compound & symmetry & system & experiment & functional & result \\
\hline
orthorhombic CrVO4 & Cmcm & - & volume = 11.38 Å³/atom (diffraction) & r2SCAN+U & volume 11.5 Å³ per atom \\
Y3Pt4Si4 & Immm & (100) surface & - & DFT-r2SCAN & surface energy 1.47 J/m² \\
GaIrO4 & Cmmm & - & - & DFT-r2SCAN & bulk modulus 236 GPa \\
Ba16ZnSc7Mo8O48 & Fmmm & - & - & r2SCAN+U & density 6.22 g/cm³ \\